Calculated properties

Within HSE, orthorhombic VSi₂C₃ [Cmc2₁] (same cell size and shape as MoSi₂C₃) is found to have a net moment of 0.2 μB per atom. Within HSE, rhombohedral Mg₂Hg₃Zn₂Te₇ [R3m] is found to have a calculated band gap of 0.9 eV. Within r²SCAN, tetragonal CdGeP₂ (cadmium germanium phosphide) [P4̄m2] is found to have a volume of 23 Å³ per atom. When CdGeP2 (I-42d) is measured, the volume is 22.15 Å³/atom (diffraction). Within GLLB-SC, orthorhombic HfSiO₄ (hafnium orthosilicate) [Cmmm] is found to have a calculated band gap of 4.5 eV. Experiment gives HfSiO4 (amorphous) a band gap of 6.0 eV. Within GGA-PBEsol, orthorhombic AlAsO₄ (aluminium arsenate) [C222₁] (same cell size and shape as GaAsO₄) is found to have a bulk modulus of 14 GPa. In the lab, unstrained AlAsO4 (low-quartz type, P3121) shows a bulk modulus of 36 GPa (single crystal, single-crystal X-ray diffraction in diamond-anvil cell). rhombohedral Mg₂AlBiO₆ [R3] was studied in HSE, where its energy of formation equals -2.2 eV per atom. Within HSE06+D3(BJ), monoclinic C₅H₆O₂ [P2₁/c] (at 3 GPa) is found to have a lowest optical phonon at the zone centre (negative if imaginary) of 53.64 cm⁻¹. Within GGA-PBEsol, InGa3Al3Sb7 [R3m] is found to have an elastic constant C44 of 24.94 GPa, a Poisson's ratio (Hill average) of 0.268, a Vickers hardness (empirical estimate) of 4.209 GPa, a longitudinal speed of sound in a polycrystal of 4.180 km/s, a transverse speed of sound in a polycrystal of 2.354 km/s and an elastic Debye temperature of 251.9 K. tetragonal Zr₄Ti₄ZnAg₃ [I4mm] was studied in AM05 (remark: doubtful: it includes the strain energy of another functional's geometry), where its energy of formation equals -0.1 eV per atom. trigonal HfSn₃SSe₇ [P3m1] was studied in SevenNet-l3i5+D3(BJ) (machine-learned potential), where its volume equals 25 Å³ per atom. Within GGA-PBEsol, monoclinic In₄As₃PS₄ [Cm] is found to have an energy of formation of -0.3 eV per atom. Within r²SCAN, YTiVIr2 [I-4m2] is found to have a density of 10.26 g/cm³, a mean distance to the nearest neighbour of 2.637 Å, a lattice constant a of 4.226 Å, a lattice constant c of 10.37 Å and a mean distance from the V site to its 4 nearest neighbours of 2.483 Å.